{"formula": "Al1 F6 Rb3", "sg": "No. 87", "case": "neutral Cu_i defect, 30-atom supercell, elemental reference states", "xc": "r2SCAN", "remark": "doubtful: it includes the strain energy of another functional's geometry", "E_f [eV]": 4.53}
{"formula": "Bi2 In3 S6 Sb1", "sg": "No. 8", "xc": "rVV10", "effective mass of electrons [m_e]": 0.51}
{"formula": "ordered Sc2Te1.75Se1.25", "sg": "No. 1", "xc": "LAK", "remark": "doubtful: it includes the strain energy of another functional's geometry", "ΔE_mix vs. Fddd Sc2Te3 and Fddd Sc2Se3 [meV/atom]": 25.01}
{"formula": "F1 Mg2 N1 (110)", "sg": "No. 141", "case": "4.4 Å thin film", "xc": "HSEsol", "computed band gap [eV]": 1.06}
{"formula": "Sn1 Sr2", "case": "(001)-oriented slab, film thickness ~10 Å", "xc": "r2SCAN", "computed min. direct gap [eV]": 0.366}
{"formula": "K1 S2 Ti1", "sg": "No. 166", "xc": "PBEsol", "average DOS within approximately ±0.4 eV of the Fermi level [states/eV per atom]": 0.576}
{"formula": "YBO2Se", "sg": "Cmc21", "case": "(100) surface, 11.2 Å film", "xc": "TASK", "computed band gap [eV]": 4.00, "experiment": "bulk YBO2Se (Cmc21): band gap 3.45 eV (optical)"}
{"formula": "beta-GaSe", "sg": "P63/mmc", "case": "B substituting for Se, 1 in 16", "xc": "HSE06+D3(BJ)", "remark": "doubtful: it includes the strain energy of another functional's geometry", "substitution energy E_sub [eV]": 4.73}